First-principles data

Calculations on AuPdSn2 (P-3m1) with PET-MAD-S 1.6 (machine-learned potential) yield a V/N of 21 A^3/atom. Experiment gives AlSb (F-43m) a volume of 28.86 Å³/atom (diffraction). With SevenNet-l3i5 (machine-learned potential), we obtain for AlSb (F-43m) a V/N of 30 A^3/atom. As measured, NiFe (P4/mmm) has a volume of 11.49 Å³/atom (diffraction). Calculations on NiFe (R$\bar{3}$m) with SevenNet-l3i5 (machine-learned potential) yield a V/N of 11 A^3/atom. In the lab, YHg (Pm-3m) shows a volume of 24.92 Å³/atom (diffraction). Calculations on YHg (Pm$\bar{3}$m) with DFT (PBE) yield a V/N of 26 A^3/atom. Calculations on Au$_2$Cu (P$\bar{3}$m1) with SevenNet-0 (machine-learned potential) yield a V/N of 16 A^3/atom. With GFN1-xTB (tight binding), we obtain for TiSi$_4$C$_5$ (Imm2) a V/N of 11 A^3/atom. In experiments on Ni3Fe (Pm-3m), the volume is 11.14 Å³/atom (diffraction). With DFT (PBEsol), we obtain for L12 Ni3Fe (Pm-3m) a V/N of 11 A^3/atom. Calculations on Ta3NbC4 (P4/mmm) with PET-MAD-S 1.6 (machine-learned potential) yield a V/N of 11 A^3/atom. Calculations on Janus SnSSe (P3m1) with PBE+D3(BJ) yield a V/N of 24 A^3/atom. With PET-OMat-S (machine-learned potential), we obtain for Al$_5$P$_4$As (R3m) a V/N of 21 A^3/atom. Calculations on In2Al2P2SbAs (Pm) with DFT (PBE) yield a V/N of 27 A^3/atom. When PbF2 (Fm-3m) is measured, the volume is 17.38 Å³/atom (diffraction). Calculations on β-PbF$_2$ with MACE-MPA-0 (machine-learned potential) yield a V/N of 18 A^3/atom.